C5H13Cl3N2Mg (space group P21) by LAK => hole effective mass m$_{h}$* harmonically averaged over directions 5.211 m0
Mg$_{2}$SnSiN$_{4}$ (space group I$\bar{4}$2m), uniaxial [001] strain of +1%, laterally clamped by LAK => energy relative to the unstrained structure 0.599 meV per atom, σ$_{uniaxial}$ (tensile > 0) 2.346 GPa
Pd$_{6}$CoAl$_{2}$ (space group Fmmm) by MACE-MPA-0 (machine-learned potential) (remark: not the ground state; without LO-TO splitting) => maximum zone-center phonon frequency (no LO-TO splitting) 275 1/cm
cubic perovskite rubidium nickel fluoride by r²SCAN => cell volume per atom 13.4 Å³ per atom [observed: RbNiF3 (P63/mmc): volume 14.09 Å³/atom (diffraction)]
LiGaCl$_{4}$ (lithium tetrachlorogallate) (space group I$\bar{4}$), pressure: 0.5 GPa by DD-RSH-CAM => computed band gap E$_{g}$ 8.67 eV
NiPtCu$_{3}$ (space group Imm2) by HSE06 (remark: doubtful: it includes the strain energy of another functional's geometry) => E$_{form}$ -0.02 eV per atom
VPt$_{3}$Zn$_{2}$ (space group P4/mmm) by SevenNet-l3i5 (machine-learned potential) => lowest q = 0 optical phonon frequency ν$_{opt}$ (minus sign if imaginary) 50.87 1/cm
Ti$_{4}$Ru$_{5}$Al (space group P4/mmm), -1.2% strain applied along the [100] axis by OFR2 => density of states N(E) averaged over approximately E$_{F}$ ± 0.2 eV 0.239 states/eV per atom
Pt$_{5}$Ag$_{4}$ (space group I4/mmm) by LAK (remark: doubtful: it includes the strain energy of another functional's geometry) => E$_{form}$ 0.02 eV per atom
SrMoTeO$_{6}$ (space group P312) by PBEsol+DMFT => computed band gap E$_{g}$ 1.16 eV
Co$_{3}$Ni$_{3}$GeSi$_{5}$ (space group Pmm2), -1.5% (001) biaxial strain by r²SCAN => density of states N(E) averaged over approximately E$_{F}$ ± 0.4 eV 0.283 states/eV per atom, spin polarization around the Fermi energy -26.04 %, max. atomic spin moment m$_{s}$ 0.660 μB
BaRa2Ga3Si3H3 (space group R3) by PET-MAD-S 1.6 (machine-learned potential) => K$_{0}$ 44 GPa
HfNbGaC (space group Pm) by PET-MAD-S 1.6 (machine-learned potential) => K$_{0}$ 147 GPa
Y3Pd2In3 (space group P-62m), -2.4% biaxial strain in the (0001) plane by HSEsol => cell volume per atom 22.2 Å³ per atom
C$_{8}$H$_{12}$N$_{4}$ (space group P$\bar{1}$), +2.4% strain applied along the [001] axis by rVV10 => cell volume per atom 9.3 Å³ per atom [observed: unstrained C8H12N4 (P-1): volume 9.86 Å³/atom (183 K, diffraction)]
Co4Pt5Cu (space group P4/mmm), +3% biaxial strain in the (001) plane by PBEsol (remark: doubtful) => MAE per atom (> 0 for easy axis) 0.081 meV per atom, magnetocrystalline anisotropy constant K (K > 0 for an easy axis) 0.972 MJ/m³